First-principles data

- beta-gallium monosulfide (P63/mmc, No. 194): r2SCAN+D3(BJ) density 3.936 g cm⁻³, average nearest-neighbor distance ⟨dNN⟩ 2.325 Å, lattice constant a 3.574 Å, c lattice constant 15.52 Å, ⟨d⟩ from the S site to its 3 NNs 2.325 Å [experimental value: density = 3.86 g/cm³ (298 K), a = 3.587, c = 15.492 Å (quoted experimental value)]
- Ta3Mn3Sb2 (Pmm2): PBE density 11.85 g cm⁻³, average nearest-neighbor distance ⟨dNN⟩ 2.603 Å, lattice constant a 5.076 Å, b lattice parameter 5.208 Å, c lattice constant 5.044 Å, ⟨d⟩ from the Mn site to its 14 NNs 2.977 Å